DFT results

Mg4CuAg2 (space group R-3m)
functional: DFT-r2SCAN
ΔHf: -0.09 eV/atom

InGa2Al3Sb6 (space group P3m1), at 4 gigapascals
functional: DFT-HSE06
volumetric change: -6.327 %

Sn4HfS4Se6 (space group P3m1)
functional: PET-OMAD-S+D3(BJ) (machine-learned potential)
remark: without LO-TO splitting
ω_max(Γ): 326 cm-1

Mg6ZnS2Se5 (space group R3m)
functional: PBE0
theoretical band-gap energy: 3.74 eV

TiIrCuGa (space group F-43m)
functional: MS0
density of states within about 0.2 eV of the Fermi energy: 0.711 states/eV per atom
mean Fermi velocity ⟨vF⟩: 3.364 10⁵ m/s

wurtzite CdTe (space group P6_3mc), uniaxial [0001] strain of +0.5%
functional: optB88-vdW
theoretical minimum direct band gap: 0.455 eV
experiment: CdTe (P63mc): band gap = 1.47 eV (film, UV-Vis absorption)

WMo8 (space group I4/mmm), +3.6% biaxial strain in the (100) plane
functional: PET-MAD-S 1.6 (machine-learned potential)
remark: without LO-TO splitting
ω_max(Γ): 246 cm-1

Ti3Au (space group P4/mmm)
functional: DFT-r2SCAN
ΔHf: -0.26 eV/atom